- LiAgTa2O6 (space group R32), +1.5% biaxial strain in the (0001) plane: DFT (PBEsol) average electron effective mass 0.56 m0
- cubic Hg2 O6 Sb1 Sc1 (space group Fm3̄m, #225): DFT (r2SCAN) (remark: doubtful) density of states N(E) averaged over approximately EF ± 0.2 eV 0.150 states/eV per atom
- cubic Nb1 W3 (space group Pm3̄m, #221): DFT (r2SCAN) calculated E_gap 0.00 eV
- trigonal Ca1 Cr1 F6 Na1 (space group P3̄1c, #163): PBE+U length of lattice vector a 5.504 angstrom, unit cell dimension c 9.613 angstrom
- Ge3Si3N8 (space group C2), -1% biaxial strain in the (010) plane: DFT (LDA) (remark: doubtful) hole effective mass (harmonic mean over directions) 1.371 m0
- cubic Ni1 V2 (space group Fm3̄m, #225): DFT (PBE) length of lattice vector a 5.586 angstrom, ρ 6.118 g/cc, mean NN distance 2.419 angstrom, shortest bond length from V to its first coordination sphere 2.419 angstrom, maximum first-shell V–neighbour separation r_max 2.419 angstrom
- hexagonal As1 Hg2 K2 Sb1 (space group P6̄m2, #187): DFT (PBEsol) length of lattice vector a 4.684 angstrom, unit cell dimension c 10.06 angstrom, ρ 5.876 g/cc, mean NN distance 3.007 angstrom
- rhombohedral C1 Ge1 Sn1 Ti1 (space group R3m, #160): DFT (PBEsol) density of states N(E) averaged over approximately EF ± 0.2 eV 0.614 states/eV per atom, mean carrier speed at the Fermi energy 4.639 10⁵ m/s
- tetragonal Ge2 Na1 Zn2 (space group I4/mmm, #139), ε_[001] = +1%, uniaxial: MACE-MPA-0 (machine-learned potential) (remark: without LO-TO splitting) top zone-centre optical mode 223 cm-1
- tetragonal Si1 Ta1 (space group I4₁md, #109): DFT (PBE) elastic stiffness c13 127.4 GPa, elastic stiffness c33 214.3 GPa, elastic stiffness c44 31.26 GPa, isotropic Poisson ratio (VRH) 0.378, polycrystalline longitudinal sound velocity 4.748 km s⁻¹, aggregate shear-wave velocity VS 2.105 km s⁻¹
- tetragonal Ge1 O1 Se1 (space group P4/nmm, #129), cell parameters taken from ZrOSe: DFT (PBEsol) mean NN distance 2.250 angstrom, ⟨d⟩ from the Ge site to its 4 NNs 2.040 angstrom
- MoSeS (space group P-3m1), -0.5% uniaxial strain along [11-20]: r2SCAN+D3(BJ) avg. transverse strain εT 0.093 %
- tetragonal Co1 Hf2 V1 (space group P4/mmm, #123): MACE-MPA-0 (machine-learned potential) Hill-averaged shear modulus GH 56.49 GPa, VRH-averaged elastic modulus E 146.6 GPa, elastic stiffness c11 199.4 GPa, elastic stiffness c12 81.51 GPa, elastic stiffness c13 75.91 GPa, elastic stiffness c33 221.6 GPa
- Cr1 I1 O1, nanosheet: DFT (PBEsol) (remark: not the ground state) largest on-site spin moment 2.382 μB
- tetragonal Cd1 K1 Sb1 (space group P4/nmm, #129), under biaxial strain of -2% in the (001) plane: DFT (r2SCAN) (remark: doubtful: the k-mesh, or the interpolation on it, may be too coarse) lowest ω_opt(Γ) (< 0 if imaginary) 15.29 cm-1
- rhombohedral Mo6 Ni1 Se8 (space group R3̄, #148): MACE-MPA-0 (machine-learned potential) lowest ω_opt(Γ) (< 0 if imaginary) -100.1 cm-1
- Sb4S3Se3 (space group Pm), +0.5% uniaxial strain along [010]: hybrid DFT (HSE06) calculated smallest direct gap 1.524 eV [experiment: Sb4S3Se3 (alloy, Pnma): band gap = 1.33 eV (nanostructure, optical absorption)]
- Ni2Au3Al3 (space group P4mm): DFT (r2SCAN) average volume per atom 14.5 Å^3/atom
- cubic K1 P4 Sc3 V1 (space group P4̄3m, #215): DFT (LDA) length of lattice vector a 6.145 angstrom, ρ 2.496 g/cc, mean NN distance 2.462 angstrom, shortest bond length from Sc to its first coordination sphere 2.561 angstrom, maximum first-shell Sc–neighbour separation r_max 2.561 angstrom
- tetragonal tungsten triselenide (space group P4/nmm, #129): DFT (PBE) ρ 4.588 g/cc, mean NN distance 2.360 angstrom, length of lattice vector a 6.707 angstrom, unit cell dimension c 6.770 angstrom, mean radius of the first coordination shell around the selenium site 2.417 angstrom
- rhombohedral Fe1 O3 V1 (space group R3c, #161), under biaxial strain of -3% in the (0001) plane: DFT (PBEsol) (remark: doubtful) magnetic moment per atom 0.26 μB per atom [experiment: unstrained Fe1 O3 V1 (phase not stated): saturation moment per atom = 0.03 μB (4.2 K, at 11 kG, weak net moment, vibrating coil magnetometer)]
- cubic As1 Ga4 P3 (space group P4̄3m, #215), ε_[110] = -1.2%, uniaxial: GFN1-xTB (tight binding) E_strained − E_unstrained 1.003 meV/atom, axial stress under uniaxial loading (tensile positive) -1.194 GPa
- orthorhombic As1 Nb1 O10 Ta2 (space group Amm2, #38): PET-OMat-S+D3(BJ) (machine-learned potential) average volume per atom 16.2 Å^3/atom
- L12 CuNi₃: DFT (PBEsol) lowest ω_opt(Γ) (< 0 if imaginary) 206.5 cm-1
- orthorhombic C1 Si7 (space group Amm2, #38), under biaxial strain of +2.4% in the (100) plane: DFT (LDA) calculated E_gap 0.00 eV
- trigonal Nb1 S3 Te1 W1 (space group P3m1, #156), ε_biax = -3% in the (0001) plane, all other strains zero: DFT (LDA) density of states N(E) averaged over approximately EF ± 0.2 eV 0.363 states/eV per atom
- Ti3P-type Nb₃Si (space group P4₂/n, #86): DFT (r2SCAN) average volume per atom 17.0 Å^3/atom [experiment: volume = 16.95 Å³/atom (diffraction)]
- monoclinic Ge4 Se1 Sn1 Te4 (space group Cm, #8), under biaxial strain of -2% in the (010) plane: DFT (r2SCAN) maximum first-shell Te–neighbour separation r_max 3.301 angstrom, lattice strain perpendicular to the (010) planes 0.896 %
- alpha-quartz silicon(IV) oxide: AM05 elastic stiffness c33 84.97 GPa, elastic stiffness c44 52.29 GPa, isotropic Poisson ratio (VRH) 0.009, polycrystalline longitudinal sound velocity 5.846 km s⁻¹, aggregate shear-wave velocity VS 4.114 km s⁻¹, Debye temperature ΘD from the average sound velocity 559.8 K [experiment: C33 = 105.3 GPa (quartz, single crystal, 293 K), C44 = 57.9 GPa (quartz, trigonal, single crystal), Poisson's ratio = 0.08 (quartz, isotropic mean value for mineral), longitudinal speed of sound = 5900 m/s (quartz), transverse speed of sound = 4.09 km/s (295 K, Voigt-Reuss-Hill average of measured elastic constants), Debye temperature = 574 K (low quartz, from elastic constants, from averaged shear and compressional velocities)]
- tetragonal Al1 La3 O9 Ti2 (space group P4/mmm, #123), ε_biax = +2% in the (100) plane, all other strains zero: DFT (r2SCAN) mean NN distance 2.102 angstrom, shortest bond length from O to its first coordination sphere 1.880 angstrom, maximum first-shell O–neighbour separation r_max 2.073 angstrom
- orthorhombic Fe1 S1 Se1 (space group Pmn2₁, #31), under biaxial strain of -2.4% in the (100) plane: DFT (PBEsol) lowest ω_opt(Γ) (< 0 if imaginary) 169.4 cm-1
- trigonal N3 Ti1 V1 Zr1 (space group P3m1, #156): MACE-MPA-0 (machine-learned potential) average volume per atom 10.1 Å^3/atom